Simulation summary

Within PBEsol, quasi-harmonic to first order, Zr3C2 [C2/m, no. 12] is found to have an orientationally averaged linear TEC α at room temperature (GGA-PBEsol) of 5.1 10⁻⁶/K, a mean linear CTE (300–1000 K, PBEsol) of 6.0 10⁻⁶/K, a mode-averaged Grüneisen parameter at room temperature calculated with the PBEsol functional of 1.14 and a PBEsol thermal pressure coefficient at room temperature of 2.47 MPa/K.

MoAlSi [Fdd2] was studied in PBEsol, quasi-harmonic to first order, where its orientationally averaged linear TEC α at room temperature (GGA-PBEsol) equals 7.3 10⁻⁶/K, its mean linear CTE (300–1000 K, PBEsol) equals 8.2 10⁻⁶/K, its mode-averaged Grüneisen parameter at room temperature calculated with the PBEsol functional equals 1.55 and its PBEsol thermal pressure coefficient at room temperature equals 3.99 MPa/K. When MoAlSi (TaSi2 type, P6222) is measured, the linear thermal expansion coefficient is 10.8 10⁻⁶/K (along c, mean up to 800 C, X-ray lattice parameters).

DyMg5CuAg3 [P4mm] was studied in PBEsol, quasi-harmonic to first order, where its orientationally averaged linear TEC α at room temperature (GGA-PBEsol) equals 20.7 10⁻⁶/K, its mode-averaged Grüneisen parameter at room temperature calculated with the PBEsol functional equals 1.67 and its PBEsol thermal pressure coefficient at room temperature equals 3.48 MPa/K.

Y2S3 [C2/m, no. 12] was studied in PBEsol, quasi-harmonic to first order, where its orientationally averaged linear TEC α at room temperature (GGA-PBEsol) equals 9.9 10⁻⁶/K, its mean linear CTE (300–1000 K, PBEsol) equals 10.4 10⁻⁶/K and its mode-averaged Grüneisen parameter at room temperature calculated with the PBEsol functional equals 0.97.

AuCd-type MoPt was studied in PBEsol, quasi-harmonic to first order, where its orientationally averaged linear TEC α at room temperature (GGA-PBEsol) equals 6.7 10⁻⁶/K, its mean linear CTE (300–1000 K, PBEsol) equals 7.0 10⁻⁶/K, its mode-averaged Grüneisen parameter at room temperature calculated with the PBEsol functional equals 2.24 and its PBEsol thermal pressure coefficient at room temperature equals 6.00 MPa/K.

Th5SiSb3 [P63/mcm, no. 193] was studied in PBEsol, quasi-harmonic to first order, where its orientationally averaged linear TEC α at room temperature (GGA-PBEsol) equals 8.7 10⁻⁶/K, its mean linear CTE (300–1000 K, PBEsol) equals 9.0 10⁻⁶/K, its mode-averaged Grüneisen parameter at room temperature calculated with the PBEsol functional equals 1.60 and its PBEsol thermal pressure coefficient at room temperature equals 2.40 MPa/K.

Within PBEsol, quasi-harmonic to first order, LuFeB4 [Cmmm] is found to have an orientationally averaged linear TEC α at room temperature (GGA-PBEsol) of 6.0 10⁻⁶/K, a mean linear CTE (300–1000 K, PBEsol) of 7.9 10⁻⁶/K, a mode-averaged Grüneisen parameter at room temperature calculated with the PBEsol functional of 1.37 and a PBEsol thermal pressure coefficient at room temperature of 4.14 MPa/K.

Within PBEsol, quasi-harmonic to first order, NaTlBi2 [P4/mmm, no. 123] is found to have an orientationally averaged linear TEC α at room temperature (GGA-PBEsol) of 30.6 10⁻⁶/K and a mode-averaged Grüneisen parameter at room temperature calculated with the PBEsol functional of 2.41.

HoB2C2 [P4/mbm] was studied in PBEsol, quasi-harmonic to first order, where its orientationally averaged linear TEC α at room temperature (GGA-PBEsol) equals 6.2 10⁻⁶/K, its mean linear CTE (300–1000 K, PBEsol) equals 7.7 10⁻⁶/K and its mode-averaged Grüneisen parameter at room temperature calculated with the PBEsol functional equals 1.24.

CsLiCl2 [P4/nmm, no. 129] was studied in PBEsol, quasi-harmonic to first order, where its orientationally averaged linear TEC α at room temperature (GGA-PBEsol) equals 47.8 10⁻⁶/K, its mode-averaged Grüneisen parameter at room temperature calculated with the PBEsol functional equals 1.86 and its PBEsol thermal pressure coefficient at room temperature equals 2.63 MPa/K.

B33 TiNi was studied in PBEsol, quasi-harmonic to first order, where its orientationally averaged linear TEC α at room temperature (GGA-PBEsol) equals 10.1 10⁻⁶/K, its mean linear CTE (300–1000 K, PBEsol) equals 10.8 10⁻⁶/K and its mode-averaged Grüneisen parameter at room temperature calculated with the PBEsol functional equals 1.63. In the lab, TiNi (phase not stated) shows a linear thermal expansion coefficient of 10 10⁻⁶/K (near-equiatomic shape-memory alloy).

HfOsP [P-62m, no. 189] was studied in PBEsol, quasi-harmonic to first order, where its orientationally averaged linear TEC α at room temperature (GGA-PBEsol) equals 8.1 10⁻⁶/K, its mean linear CTE (300–1000 K, PBEsol) equals 8.6 10⁻⁶/K and its mode-averaged Grüneisen parameter at room temperature calculated with the PBEsol functional equals 2.37.

Within PBEsol, quasi-harmonic to first order, MgHfH4 [R-3m, no. 166] is found to have an orientationally averaged linear TEC α at room temperature (GGA-PBEsol) of 10.7 10⁻⁶/K, a mean linear CTE (300–1000 K, PBEsol) of 16.6 10⁻⁶/K and a mode-averaged Grüneisen parameter at room temperature calculated with the PBEsol functional of 1.41.

ScNb5Ga2Si2 [Amm2, no. 38] was studied in PBEsol, quasi-harmonic to first order, where its orientationally averaged linear TEC α at room temperature (GGA-PBEsol) equals 7.2 10⁻⁶/K, its mean linear CTE (300–1000 K, PBEsol) equals 7.8 10⁻⁶/K, its mode-averaged Grüneisen parameter at room temperature calculated with the PBEsol functional equals 1.57 and its PBEsol thermal pressure coefficient at room temperature equals 3.62 MPa/K.

Within PBEsol, quasi-harmonic to first order, H-phase Ti2CS is found to have an orientationally averaged linear TEC α at room temperature (GGA-PBEsol) of 6.9 10⁻⁶/K, a mean linear CTE (300–1000 K, PBEsol) of 8.3 10⁻⁶/K and a mode-averaged Grüneisen parameter at room temperature calculated with the PBEsol functional of 1.49. As measured, it has a linear thermal expansion coefficient of 9.3 10⁻⁶/K (polycrystal, 298 to 1473 K, dilatometry).

Within PBEsol, quasi-harmonic to first order, Tb2Mo2C3 [C2/m, no. 12] is found to have an orientationally averaged linear TEC α at room temperature (GGA-PBEsol) of 5.6 10⁻⁶/K, a mean linear CTE (300–1000 K, PBEsol) of 6.5 10⁻⁶/K, a mode-averaged Grüneisen parameter at room temperature calculated with the PBEsol functional of 1.20 and a PBEsol thermal pressure coefficient at room temperature of 2.70 MPa/K.

Within PBEsol, quasi-harmonic to first order, PrB2C2 [I4/mcm, no. 140] is found to have an orientationally averaged linear TEC α at room temperature (GGA-PBEsol) of 5.6 10⁻⁶/K, a mean linear CTE (300–1000 K, PBEsol) of 7.0 10⁻⁶/K and a mode-averaged Grüneisen parameter at room temperature calculated with the PBEsol functional of 1.20.

Within PBEsol, quasi-harmonic to first order, Heusler LiPd2Ga is found to have an orientationally averaged linear TEC α at room temperature (GGA-PBEsol) of 14.7 10⁻⁶/K, a mean linear CTE (300–1000 K, PBEsol) of 15.7 10⁻⁶/K, a mode-averaged Grüneisen parameter at room temperature calculated with the PBEsol functional of 2.07 and a PBEsol thermal pressure coefficient at room temperature of 5.88 MPa/K.

Li3In [Fm-3m, no. 225] was studied in PBEsol, quasi-harmonic to first order, where its orientationally averaged linear TEC α at room temperature (GGA-PBEsol) equals 34.6 10⁻⁶/K, its mode-averaged Grüneisen parameter at room temperature calculated with the PBEsol functional equals 1.23 and its PBEsol thermal pressure coefficient at room temperature equals 2.55 MPa/K.

Mg3ZrHg5 [I4mm, no. 107] was studied in PBEsol, quasi-harmonic to first order, where its orientationally averaged linear TEC α at room temperature (GGA-PBEsol) equals 22.2 10⁻⁶/K, its mode-averaged Grüneisen parameter at room temperature calculated with the PBEsol functional equals 2.19 and its PBEsol thermal pressure coefficient at room temperature equals 4.33 MPa/K.

Within PBEsol, quasi-harmonic to first order, TaH2 [Fm-3m, no. 225] is found to have an orientationally averaged linear TEC α at room temperature (GGA-PBEsol) of 5.8 10⁻⁶/K, a mean linear CTE (300–1000 K, PBEsol) of 9.4 10⁻⁶/K and a mode-averaged Grüneisen parameter at room temperature calculated with the PBEsol functional of 1.58.

Within PBEsol, quasi-harmonic to first order, Nd4N3S [Pm-3m, no. 221] is found to have an orientationally averaged linear TEC α at room temperature (GGA-PBEsol) of 15.5 10⁻⁶/K, a mean linear CTE (300–1000 K, PBEsol) of 16.2 10⁻⁶/K, a mode-averaged Grüneisen parameter at room temperature calculated with the PBEsol functional of 2.94 and a PBEsol thermal pressure coefficient at room temperature of 5.98 MPa/K.

Within PBEsol, quasi-harmonic to first order, NaCl-type CaSe is found to have an orientationally averaged linear TEC α at room temperature (GGA-PBEsol) of 14.7 10⁻⁶/K, a mean linear CTE (300–1000 K, PBEsol) of 15.3 10⁻⁶/K, a mode-averaged Grüneisen parameter at room temperature calculated with the PBEsol functional of 1.45 and a PBEsol thermal pressure coefficient at room temperature of 2.26 MPa/K.

B1 ScP was studied in PBEsol, quasi-harmonic to first order, where its orientationally averaged linear TEC α at room temperature (GGA-PBEsol) equals 9.3 10⁻⁶/K, its mean linear CTE (300–1000 K, PBEsol) equals 10.2 10⁻⁶/K, its mode-averaged Grüneisen parameter at room temperature calculated with the PBEsol functional equals 1.41 and its PBEsol thermal pressure coefficient at room temperature equals 2.84 MPa/K.

Within PBEsol, quasi-harmonic to first order, TiAlSi [Cmcm, no. 63] is found to have an orientationally averaged linear TEC α at room temperature (GGA-PBEsol) of 10.3 10⁻⁶/K, a mean linear CTE (300–1000 K, PBEsol) of 11.5 10⁻⁶/K, a mode-averaged Grüneisen parameter at room temperature calculated with the PBEsol functional of 1.55 and a PBEsol thermal pressure coefficient at room temperature of 3.82 MPa/K.

skutterudite IrP3 was studied in PBEsol, quasi-harmonic to first order, where its orientationally averaged linear TEC α at room temperature (GGA-PBEsol) equals 4.4 10⁻⁶/K, its mean linear CTE (300–1000 K, PBEsol) equals 5.2 10⁻⁶/K, its mode-averaged Grüneisen parameter at room temperature calculated with the PBEsol functional equals 1.14 and its PBEsol thermal pressure coefficient at room temperature equals 2.40 MPa/K.

LiPdH [P4/mmm, no. 123] was studied in PBEsol, quasi-harmonic to first order, where its orientationally averaged linear TEC α at room temperature (GGA-PBEsol) equals 21.4 10⁻⁶/K, its mode-averaged Grüneisen parameter at room temperature calculated with the PBEsol functional equals 1.53 and its PBEsol thermal pressure coefficient at room temperature equals 4.60 MPa/K.

ScAl2C2 [P-3m1, no. 164] was studied in PBEsol, quasi-harmonic to first order, where its orientationally averaged linear TEC α at room temperature (GGA-PBEsol) equals 7.9 10⁻⁶/K, its mean linear CTE (300–1000 K, PBEsol) equals 9.7 10⁻⁶/K, its mode-averaged Grüneisen parameter at room temperature calculated with the PBEsol functional equals 1.46 and its PBEsol thermal pressure coefficient at room temperature equals 3.78 MPa/K.

ZrCuSiP [P4/nmm, no. 129] was studied in PBEsol, quasi-harmonic to first order, where its orientationally averaged linear TEC α at room temperature (GGA-PBEsol) equals 9.6 10⁻⁶/K, its mean linear CTE (300–1000 K, PBEsol) equals 10.4 10⁻⁶/K, its mode-averaged Grüneisen parameter at room temperature calculated with the PBEsol functional equals 1.72 and its PBEsol thermal pressure coefficient at room temperature equals 4.29 MPa/K.

Ca4Sb3 [I-43d] was studied in PBEsol, quasi-harmonic to first order, where its orientationally averaged linear TEC α at room temperature (GGA-PBEsol) equals 17.8 10⁻⁶/K, its mean linear CTE (300–1000 K, PBEsol) equals 18.5 10⁻⁶/K, its mode-averaged Grüneisen parameter at room temperature calculated with the PBEsol functional equals 1.58 and its PBEsol thermal pressure coefficient at room temperature equals 2.19 MPa/K.

Within PBEsol, quasi-harmonic to first order, ScCuSn [P63mc, no. 186] is found to have an orientationally averaged linear TEC α at room temperature (GGA-PBEsol) of 11.7 10⁻⁶/K, a mean linear CTE (300–1000 K, PBEsol) of 12.2 10⁻⁶/K, a mode-averaged Grüneisen parameter at room temperature calculated with the PBEsol functional of 1.53 and a PBEsol thermal pressure coefficient at room temperature of 3.24 MPa/K.

HoPd2Ge2 [I4/mmm, no. 139] was studied in PBEsol, quasi-harmonic to first order, where its orientationally averaged linear TEC α at room temperature (GGA-PBEsol) equals 12.8 10⁻⁶/K, its mean linear CTE (300–1000 K, PBEsol) equals 13.1 10⁻⁶/K, its mode-averaged Grüneisen parameter at room temperature calculated with the PBEsol functional equals 2.07 and its PBEsol thermal pressure coefficient at room temperature equals 4.69 MPa/K.